[DFT-HSE06] HgSSeZn (P3m1), (112̄0) surface plane, 4.0 Å thick: calculated smallest direct gap = 2.935 eV
[SevenNet-0 (machine-learned potential)] Bi2O2Se (I4/mmm): volume = 19 Å³/atom; vs expt.: volume 18.49 Å³/atom (diffraction)